Simulation summary

Task: estimate the HSE06+D3 result for monazite-type EuPO4.
Answer: volume 11.5 Å³/atom
Measurements on EuPO4 (P21/c) find a volume of 11.73 Å³/atom (diffraction).